Simulation summary

| Formula | Symmetry | Case | Functional | Remark | Cell volume per atom [A^3/atom] | observed |
|---|---|---|---|---|---|---|
| ordered Sn0.4Si0.6 | Imm2 | at 6 GPa | HSE06 | - | 23.7 | - |
| Cu4Ti3 | I4/mmm | +0.5% uniaxial deformation along [001] | PBEsol | - | 13.5 | unstrained Cu4Ti3 (I4/mmm): volume 13.86 Å³/atom (diffraction) |
| ordered In0.75Al0.25N | R-3m | - | PBEsol | - | 11.4 | - |
| SnAuAg | I4mm | - | r2SCAN | - | 20.0 | - |
| Ba2ZrTiSe6 | Fm-3m | - | r2SCAN | - | 27.4 | - |
| chalcopyrite ZnSiN2 | - | (110) in-plane biaxial strain of +2% | HSE06 | - | 10.5 | - |
| AuPt2Zn | P4/mmm | - | HSE06 | - | 15.4 | - |
| InO | I4/mmm | - | PBEsol | - | 18.2 | - |
| ZrS3 | P2_1/m | +0.75% uniaxial deformation along [100] | r2SCAN+D3(BJ) | - | 20.9 | - |
| Pb2GaFe3 | P6/mmm | - | r2SCAN | - | 18.6 | - |
| ordered CuGaS0.5Te1.5 | C2 | - | HSE06 | - | 25.2 | - |
| ordered Ba0.5Sr0.5Cu2O3 | C2/m | - | LDA | - | 13.5 | - |
| V2Ti2CN | Imm2 | - | MACE-MPA-0 (machine-learned potential) | - | 12.1 | - |
| TiCrSi3C5 | P3m1 | - | OFR2 | - | 11.1 | - |
| Y6P3TeSe2 | C2/m | - | HSE06 | - | 24.1 | - |
| Cd5MgSe6 | R3 | - | PBEsol | - | 27.8 | - |
| Ga5N3As2 | R3m | (10-10) in-plane biaxial strain of -2% | CHGNet 0.3.0 (machine-learned potential) | - | 15.3 | - |
| CuLi2As | P6_3/mmc | - | PET-OMat-S (machine-learned potential) | - | 15.0 | - |
| HgSe | P4_2/mnm | - | mBEEF | - | 31.1 | HgSe (F-43m): volume 28.15 Å³/atom (diffraction) |
| NiAs-type TiAs | P63/mmc | at 2 GPa | PBEsol | - | 16.8 | - |
| CoAg5 | Cmmm | - | r2SCAN | not the ground state | 16.5 | - |
| PdPtNi2 | P4/mmm | - | LDA | doubtful | 12.4 | - |
| AlIrBe4 | F-43m | - | MS0 | - | 9.4 | - |
| MoTa3Si2C2 | P3m1 | - | r2SCAN+SOC | - | 13.5 | - |